Cd3SiO5 (P4/nmm): calculated and measured properties

Lattice constant c. Calculations give 5.02 Å with DFT-PBEsol and 5.075 Å with DFT-PBE. In the lab it is 4.954 Å.

Lattice constant a. Calculations give 6.924 Å with DFT-PBE and 6.817 Å with DFT-PBEsol. In the lab it is 6.835 Å (X-ray diffraction).